{"formula": "YGaS₃", "sg": "Cmcm", "xc": "HSE06", "calculated direct band gap [eV]": 1.98, "calculated fundamental gap including spin–orbit effects [eV]": 1.82}
{"formula": "GdO(NO₂)", "sg": "Aem2", "xc": "HSE06", "calculated direct band gap [eV]": 4.25, "calculated fundamental gap including spin–orbit effects [eV]": 4.03}
{"formula": "InGa₂AlO₆", "sg": "Pna2₁", "xc": "HSE06", "calculated direct band gap [eV]": 4.23}
{"formula": "CsEr₆CI₁₂", "sg": "R3̄", "xc": "HSE06", "remark": "4f levels left out", "calculated direct band gap [eV]": 0.98, "calculated fundamental gap including spin–orbit effects [eV]": 0.97}
{"formula": "calcite-type lutetium orthoborate", "experimental value": "LuBO3 (phase not stated): density = 6.9 g/cm³", "xc": "HSE06", "calculated direct band gap [eV]": 7.28, "D_calc [g/cm^3]": 6.83, "decomposition energy ΔE_d (compound minus competing phases) [meV atom⁻¹]": 18}
{"formula": "Ca₆HfO₈", "sg": "Fm3̄m", "xc": "HSE06", "calculated direct band gap [eV]": 5.85, "D_calc [g/cm^3]": 4.19, "decomposition energy ΔE_d (compound minus competing phases) [meV atom⁻¹]": 3}
{"formula": "Ga₃SiCN₃", "sg": "Pm", "xc": "HSE06+D3", "calculated direct band gap [eV]": 4.03, "calculated fundamental gap including spin–orbit effects [eV]": 4.03, "D_calc [g/cm^3]": 5.61, "decomposition energy ΔE_d (compound minus competing phases) [meV atom⁻¹]": 40}
{"formula": "CaTi2SnO6", "sg": "Pmn21", "xc": "HSE06", "calculated direct band gap [eV]": 2.17, "D_calc [g/cm^3]": 4.89, "decomposition energy ΔE_d (compound minus competing phases) [meV atom⁻¹]": 111}
{"formula": "thorium oxide telluride", "sg": "P4/nmm", "experimental value": "optical gap = 1.45 eV (at an unstated temperature, by optical absorption, on a single crystal)", "xc": "HSE06", "calculated direct band gap [eV]": 1.42, "calculated fundamental gap including spin–orbit effects [eV]": 1.06}
{"formula": "Sc₃TaO₇", "sg": "Amm2", "xc": "HSE06", "calculated direct band gap [eV]": 5.27}
{"formula": "Dy₂TeS₂", "sg": "Pnma", "xc": "HSE06", "remark": "4f levels left out", "calculated direct band gap [eV]": 0.70}
{"formula": "AgBi₅Nb₄O₁₈", "sg": "Cm", "xc": "r²SCAN", "calculated direct band gap [eV]": 2.69}
{"formula": "BaSnO₂", "sg": "P2₁/c", "xc": "HSE06", "calculated direct band gap [eV]": 2.16}
{"formula": "yttrium zirconate pyrochlore", "xc": "HSE06", "calculated direct band gap [eV]": 4.46, "calculated fundamental gap including spin–orbit effects [eV]": 4.41}
{"formula": "BeZnSi2As4", "sg": "I-4", "xc": "HSE06", "calculated direct band gap [eV]": 1.74}
{"formula": "thallium gallium ditelluride", "sg": "I4/mcm", "experimental value": "band gap = 1.2 eV (indirect)", "xc": "HSE06", "calculated direct band gap [eV]": 0.92, "calculated fundamental gap including spin–orbit effects [eV]": 0.72}
{"formula": "CuAu-ordered InGaP₂", "experimental value": "Ga0.5In0.5P (alloy, F-43m): band gap = 1.92 eV (298 K, totally disordered alloy, near 1:1 Ga:In)", "xc": "HSE06", "calculated direct band gap [eV]": 1.75, "D_calc [g/cm^3]": 4.46, "decomposition energy ΔE_d (compound minus competing phases) [meV atom⁻¹]": 28}
{"formula": "Rb₂SiSeS₂", "sg": "C2/m", "xc": "HSE06", "calculated direct band gap [eV]": 3.69}
{"formula": "stannite CCdTS", "experimental value": "band gap = 1.38 eV, density = 4.77 g/cm³ (tetragonal, calculated from X-ray cell)", "xc": "r²SCANh", "calculated direct band gap [eV]": 0.98, "D_calc [g/cm^3]": 4.77, "decomposition energy ΔE_d (compound minus competing phases) [meV atom⁻¹]": -13}
{"formula": "La₂NbO₅", "sg": "C2/m", "xc": "HSE06", "calculated direct band gap [eV]": 1.68, "calculated fundamental gap including spin–orbit effects [eV]": 1.67, "D_calc [g/cm^3]": 6.14, "decomposition energy ΔE_d (compound minus competing phases) [meV atom⁻¹]": 42}
{"formula": "SrPbGeO₄", "sg": "P2₁2₁2₁", "xc": "HSE06", "calculated direct band gap [eV]": 4.87, "calculated fundamental gap including spin–orbit effects [eV]": 4.52, "D_calc [g/cm^3]": 6.46, "decomposition energy ΔE_d (compound minus competing phases) [meV atom⁻¹]": -4}
{"formula": "GeSbSe3", "sg": "P-31m", "xc": "HSE06+D3", "calculated direct band gap [eV]": 0.38, "calculated fundamental gap including spin–orbit effects [eV]": 0.30, "D_calc [g/cm^3]": 5.65, "decomposition energy ΔE_d (compound minus competing phases) [meV atom⁻¹]": 26}
{"formula": "YMoN3", "sg": "C2/c", "xc": "HSE06", "calculated direct band gap [eV]": 3.20}
{"formula": "LuTa₃O₉", "sg": "P2₁/m", "xc": "HSE06", "calculated direct band gap [eV]": 5.12}